* scandium aluminum oxide (ScAlO3) [C2/m, no. 12], +1.5% biaxial strain in (001), no Poisson relaxation: LDA E_strained − E_unstrained 6.116 meV atom⁻¹, average in-plane stress (tensile positive) 6.738 GPa
* PdSeS [P21/c, no. 14], [010]–[100] shear strain: +2.25%: GGA-PBEsol E_strained − E_unstrained 0.157 meV atom⁻¹, shear stress 0.111 GPa
* rock-salt HfN [Fm-3m, no. 225]: r²SCAN V/N 12 A^3/atom; vs experiment: volume = 11.53 Å³/atom (diffraction)
* AuAlO2 [R-3m]: r²SCAN calculated E_g^dir 2.283 eV
* ordered Ta0.5Nb0.5N [P4/mmm, no. 123]: PET-OMAD-S (machine-learned potential) modulus of rigidity (Hill average) 154.5 GPa, aggregate Young's modulus Y (VRH) 404.3 GPa, stiffness matrix element C11 533.4 GPa, stiffness matrix element C12 336.4 GPa, stiffness matrix element C13 178.3 GPa, stiffness matrix element C33 712.2 GPa
* magnesium tin arsenide (Mg6SnAs) [Amm2, no. 38]: PW91 calculated energy band gap 0.0 eV
* In2SbBi [P21/m, no. 11], (001) in-plane biaxial strain of +1.6%: GGA-PBEsol V/N 29 A^3/atom
* Fe5Co4Ni intermetallic [Cmmm, no. 65]: EAM (force field) modulus of rigidity (Hill average) 62.75 GPa, aggregate Young's modulus Y (VRH) 168.2 GPa
* 2H-WSe2: GGA-PBE average electron effective mass 0.49 m₀
* cubic HfO2: PBEsol0 calculated energy band gap 6.1 eV; vs experiment: HfO2 (phase not stated): band gap = 6.0 eV (gate dielectric)
* TiSi3O8 [P2/m, no. 10]: GGA-PBE transverse acoustic velocity v_T in polycrystalline form 6.385 km/s, Debye temperature (elastic) 1024 K
* Cd2SeSO8 [Amm2, no. 38]: GGA-PBE average electron effective mass 0.40 m₀
* lithium niobium oxide (Li2Nb4O11) [C2/m, no. 12], under 3 GPa pressure: rev-vdW-DF2 (remark: doubtful) average electron effective mass 1.22 m₀
* yttrium gallium nitride (YGa2N3) [P3m1, no. 156]: PET-OMat-S (machine-learned potential) heat of formation -0.7 eV per atom
* Cd5ZnSSe5 [Pm, no. 6]: GGA-PBE average electron effective mass 0.06 m₀
* hafnium zinc silicide (Hf4ZnSi) [I422, no. 97], [110] axis strained uniaxially by -2%: GGA-PBE lattice parameter along the a axis 6.568 Å, cell length c 5.296 Å, mass per unit volume 11.74 g/cc, nearest-neighbor distance averaged over all atoms 2.759 Å, minimum first-shell distance around Zn 2.648 Å, maximum distance from Zn to its first-shell neighbors 2.830 Å
* CuSe [P4/nmm]: TPSS (remark: doubtful: it includes the strain energy of another functional's geometry) heat of formation 0.0 eV per atom; vs experiment: CuSe (α, P63/mmc): formation enthalpy = -39.5 kJ/mol (298.15 K, direct synthesis calorimetry)
* Cd3Sb2 [Pn-3m]: GGA-PBEsol V/N 30 A^3/atom
* lead zinc selenide (PbZnSe2) [P3m1, no. 156]: r²SCAN calculated energy band gap 0.8 eV
* lithium arsenide (Li3As) [P63/mmc, no. 194], fixed Li3P cell: GGA-PBEsol (remark: doubtful) nearest-neighbor distance averaged over all atoms 2.466 Å
* beta-quartz SiO2, [1-100] axis strained uniaxially by +2.4%: HSE06@PBE calculated energy band gap 7.3 eV; vs experiment: unstrained SiO2 (α-quartz, P3121): band gap = 8.9 eV
* wurtzite ZnS [P63mc], started as wurtzite: PET-OMat-S+D3(BJ) (machine-learned potential) V/N 19 A^3/atom; vs experiment: volume = 19.81 Å³/atom (diffraction)
* In2Ga3BSb6 [Pmm2, no. 25]: PET-OMat-S (machine-learned potential) (remark: without LO-TO splitting) highest phonon wavenumber at q = 0 (without LO–TO splitting) 506 cm⁻¹
* ordered MnSe0.5Te0.5 [P2/m, no. 10]: revTPSS maximum spin magnetic moment on a single atom 4.228 μ_B
* PdRu intermetallic [P4/mmm, no. 123], fixed NiRu cell: PET-OMat-S (machine-learned potential) stiffness matrix element C44 302.0 GPa, ν_VRH 0.311, aggregate compressional wave velocity V_P 7.374 km/s, transverse acoustic velocity v_T in polycrystalline form 3.862 km/s, Debye temperature (elastic) 556.6 K
* Bi2SbGaTe6 [Cm], -0.75% biaxial strain in the (100) plane: LDA (remark: doubtful) D(E) averaged from about 0.2 eV below to about 0.2 eV above E_F 0.154 states/eV per atom
* ordered Mg0.25Zn0.75O [P3m1, no. 156]: r2SCAN+D3(BJ)-ATM static dielectric constant κ 8
* SnGe3 [R3m]: PET-MAD-S 1.6 (machine-learned potential) V/N 26 A^3/atom
* ordered K1.5Rb1.5Bi [P-6m2, no. 187]: PBE+D3(BJ) D(E) averaged from about 0.2 eV below to about 0.2 eV above E_F 0.061 states/eV per atom
* Ni2PtPd intermetallic [I4/mmm, no. 139]: PW91 D(E) averaged from about 0.2 eV below to about 0.2 eV above E_F 1.495 states/eV per atom, mean magnitude of the group velocity on the Fermi surface 2.566 10⁵ m/s, spin polarization near the Fermi level -65.67 %, maximum spin magnetic moment on a single atom 0.781 μ_B
* Sn2Ge3Si3 [Cm]: PET-OMat-S (machine-learned potential) min. optical phonon freq. at Γ (imag. as negative) 44.05 cm⁻¹
* Pb5TiV4O15 [Cmm2]: r²SCAN maximum spin magnetic moment on a single atom 1.000 μ_B